With DFT-PBEsol, we obtain for W2IrRu (space group Cmmm) a longitudinal sound velocity v$_l$ (polycrystalline) of 5.558 km s⁻¹, an aggregate shear-wave velocity V$_S$ of 3.047 km s⁻¹ and a Debye temperature Θ$_D$ from the average sound velocity of 413.5 K.

With DFT-PBEsol, we obtain for wurtzite ZnO (space group P63mc) (remark: without LO-TO splitting) a highest phonon wavenumber at q = 0 (without LO–TO splitting) of 530 cm^-1. When it is measured, the highest zone-centre phonon is 551.7 cm⁻¹ (single crystal, 10 K, inelastic neutron scattering).

With SOGGA11-X, we obtain for YLa$_3$O$_8$ (space group Cm) (with the lattice vectors of YLu$_3$O$_8$) a calculated minimum direct band gap of 7.746 eV.

Calculations on TiAl$_2$MgO$_6$ (space group R3) (-3.6% axial strain along [0001] at fixed cross-section) with evGW0@PBEsol yield a calculated minimum direct band gap of 6.536 eV.

With DFT-HSE06, we obtain for RaSrSeTe (space group R3m) an average volume per atom of 38.6 A^3/atom.

Calculations on Al$_3$NiCoRu (space group P4mm) (ε$_{biax}$ = -1% in the (001) plane) with DFT-r2SCAN yield a DOS near E$_F$ (about ±0.2 eV) of 0.342 states/eV per atom, a ħω_p (directional average) of 4.135 eV, a ħω_p,ab of 4.439 eV, an orientation-averaged ρλ product of 15.85 10⁻¹⁶ Ω m², a resistivity–mean free path product in the basal plane of 13.05 10⁻¹⁶ Ω m² and an out-of-plane (c-axis) ρλ product of 27.72 10⁻¹⁶ Ω m².

With DFT (LDA), we obtain for AgCo$_2$Y (space group P4/mmm) (with the lattice vectors of ScCo$_2$Ag) a DOS near E$_F$ (about ±0.2 eV) of 1.044 states/eV per atom, an average v$_F$ of 2.439 10⁵ m/s, a spin polarization around the Fermi energy of -73.01 % and a largest on-site spin moment of 0.804 μB.

Calculations on GaAl2Sb3 (space group P3m1) (at 4 GPa) with GW (G0W0@PBE) yield a calculated band gap E$_g$ of 1.30 eV.

Calculations on Ir$_2$RhSc (space group P4/mmm) with DFT-r2SCAN yield a DOS near E$_F$ (about ±0.2 eV) of 0.909 states/eV per atom and an average v$_F$ of 4.301 10⁵ m/s.

Calculations on AlCd$_3$ScO$_6$ (space group R3m) with DFT-PBEsol yield a hole effective mass (harmonic mean over directions) of 3.388 m_e, a Hill-averaged shear modulus G$_H$ of 28.19 GPa, an aggregate Young's modulus Y (VRH) of 79.14 GPa, a C$_{11}$ of 172.9 GPa and a C$_{12}$ of 103.8 GPa.

Calculations on SnAu$_4$Mg (space group F$\bar{4}$3m) with HISS+SOC yield a calculated band gap E$_g$ of 0.00 eV.

Calculations on tetragonal PtS ([110]–[001] shear strain: +0.75%) with DFT-HSE06 yield a calculated minimum direct band gap of 1.764 eV. In experiments on unstrained PtS (P42/mmc), the optical gap is 1.4 eV (at an unstated temperature, by diffuse reflectance).

Calculations on Mg$_3$BN$_3$ (space group P4/mmm) (ε$_{biax}$ = +1% in the (001) plane) with DFT-HSE06 yield a calculated minimum direct band gap of 1.400 eV.

Calculations on MoPt2-type Pt$_2$V with rev-vdW-DF2 yield an average volume per atom of 14.5 A^3/atom. When Pt2V (Immm) is measured, the volume is 14.39 Å³/atom (diffraction).

With PET-OMat-S (machine-learned potential), we obtain for Sn$_4$GaIn$_3$Pd$_4$ (space group P$\bar{4}$3m) a Hill-averaged shear modulus G$_H$ of 15.75 GPa, an aggregate Young's modulus Y (VRH) of 44.13 GPa, a maximum zone-centre phonon frequency ω$_{max}$ of the modelled cell of 165.1 cm^-1, an energy relative to the composition-weighted average of PdInSn and PdGaSn in their F$\bar{4}$3m forms of 1.618 meV per atom, a ν (Hill average) of 0.401 and a longitudinal sound velocity v$_l$ (polycrystalline) of 3.423 km s⁻¹.

Calculations on CuSr$_2$O$_2$Br (space group R$\bar{3}$m) with DD-PBE0 yield a calculated minimum direct band gap of 5.088 eV.

With DFT-r2SCAN, we obtain for Al$_5$GaP$_6$ (space group P$\bar{4}$m2) (at 3 gigapascals) an isotropic average of the lattice thermal conductivity tensor at 300 K of 54.72 W m-1 K-1, a 300 K lattice thermal conductivity (LTC) transverse to the c axis of 62.54 W m-1 K-1, a lattice thermal conductivity κ$_L$ along c at 300 K of 39.08 W m-1 K-1 and an average κ$_L$ at 300 K (isotopically pure) of 55.45 W m-1 K-1.

With HSE12s, we obtain for LaScP2 (space group P4/mmm) a C$_{33}$ of 192.8 GPa, a C$_{44}$ of 45.67 GPa, a ν (Hill average) of 0.226, a longitudinal sound velocity v$_l$ (polycrystalline) of 6.090 km s⁻¹, an aggregate shear-wave velocity V$_S$ of 3.623 km s⁻¹ and a Debye temperature Θ$_D$ from the average sound velocity of 416.2 K.

Calculations on rock-salt BaTe (space group Fm$\bar{3}$m) (at 0.5 gigapascals) with B3PW91 yield a calculated band gap E$_g$ of 2.38 eV.

With WC, we obtain for BAs (space group Fm$\bar{3}$m) a calculated band gap E$_g$ of 0.00 eV. In experiments on BAs (cubic (zinc blende), F-43m), the band gap is 1.82 eV (single crystal, 300 K, UV-visible absorption).

Calculations on Hg$_3$BeSe$_2$Te$_2$ (space group Pmm2) with PET-OMat-S+D3(BJ) (machine-learned potential) yield an enthalpy of formation of -0.16 eV/atom.

With WC, we obtain for Nb$_2$Mg$_2$S$_7$ (space group C2/m) an enthalpy of formation of -1.05 eV/atom.

With SevenNet-l3i5 (machine-learned potential), we obtain for PtRh$_3$Mo$_4$ (space group Fmm2) a B$_0$ of 258 GPa.

Calculations on SnAg$_2$BaS$_2$Se$_2$ (space group C2) with DFT-PBEsol yield an average volume per atom of 25.7 A^3/atom.

With MS-PBEl, we obtain for ScKF4 (space group P4/mmm) an enthalpy of formation of -3.42 eV/atom.

With DFT-r2SCAN, we obtain for Sn$_2$YMg (space group P4/mmm) ([001]–[110] shear strain: +2.25%) (remark: without LO-TO splitting) a highest phonon wavenumber at q = 0 (without LO–TO splitting) of 209 cm^-1.

Calculations on In$_2$HgCu$_2$Se$_3$S$_2$ (space group Cm) with DFT-r2SCAN yield a lowest optical phonon frequency at Γ (imaginary shown as negative) of 24.25 cm^-1.

With DFT-HSE06, we obtain for GaCd$_2$LiS$_4$ (space group I$\bar{4}$2m) (+3% biaxial strain parallel to (001), zero out-of-plane strain) a calculated band gap E$_g$ of 2.88 eV.

Calculations on TiNbCN (space group P$\bar{6}$m2) (with the lattice vectors of NbMoCN) with optB88-vdW yield a DOS near E$_F$ (about ±0.2 eV) of 0.417 states/eV per atom.

With DFT-PBEsol, we obtain for TiAgB (space group Cmcm) (+2.4% biaxial strain in the (100) plane) a calculated band gap E$_g$ of 0.00 eV.

Calculations on GaKGeSe$_2$S$_2$ (space group C2) with PBEsol+D3(BJ) yield an average volume per atom of 25.8 A^3/atom.

Calculations on InB$_4$N$_5$ (space group Imm2) with PET-OMAD-S (machine-learned potential) yield an average volume per atom of 7.3 A^3/atom.